compound & space group & system & expt. & functional & volume [Å³ per atom] \\
\hline
alpha-WO₃ & No. 129 & - & volume = 13.83 Å³/atom (diffraction) & DFT-LDA & 13.7 \\
CdSe & Fm-3m & - & CdSe (P63mc): volume = 28.05 Å³/atom (diffraction) & RPBE & 24.5 \\
Si5C3 & P-43m & -3% biaxial strain in the (001) plane & - & Tersoff (force field) & 12.1 \\
NbMo3Se8 & Pmm2 & - & - & PBE+D3(BJ) & 20.0 \\
SiO₂ & No. 1 & -1% equibiaxial strain in (001) & unstrained SiO2 (P1): volume = 14.74 Å³/atom (diffraction) & Vashishta (force field) & 16.7 \\
VTaS₅ & No. 6 & - & - & PET-OMat-S (machine-learned potential) & 22.4 \\
SiGe₇ & No. 215 & - & - & PET-OMAD-S (machine-learned potential) & 22.4 \\
Au & No. 225 & - & volume = 16.88 Å³/atom (293 K, diffraction) & EAM (force field) & 17.0 \\
Ru₂AlKO₆ & No. 44 & -0.5% equibiaxial strain in (001) & - & DFT-LDA & 10.3 \\
Al₂CS & No. 160 & +2% [112̄0] uniaxial strain & - & optB86b-vdW & 15.7 \\
WTiSr₂BaO₈ & No. 160 & - & - & DFT (PBEsol) & 15.5 \\
WTiLi₂O₆ & No. 146 & +2.4% [0001] uniaxial strain & - & MACE-MPA-0 (machine-learned potential) & 10.7 \\